MACE-MPA-0 (machine-learned potential) run on Ag2In2TeSe3 in Fmm2 finished: V/N = 30.5 Å³ per atom
MACE-MPA-0 (machine-learned potential) run on FeB-type YNi in Pnma finished: V/N = 20.3 Å³ per atom; vs observed: volume 20.34 Å³/atom (diffraction)
GGA-PBE run on Pb2SnS2Te in I4mm finished: V/N = 30.8 Å³ per atom
PET-OMat-S (machine-learned potential) run on Fe3PtPdNi in Pm finished: V/N = 13.0 Å³ per atom
PET-OMat-S (machine-learned potential) run on Zr2NbN3 in P-3m1 finished: V/N = 11.7 Å³ per atom
CHGNet 0.3.0 (machine-learned potential) run on NiPt in R-3m finished: V/N = 13.5 Å³ per atom
GGA-PBE run on In2Sc5N7 in C2/m finished: V/N = 12.0 Å³ per atom
MACE-MPA-0+D3(BJ) (machine-learned potential) run on Bi2InSbTe6 in Pm finished: V/N = 32.3 Å³ per atom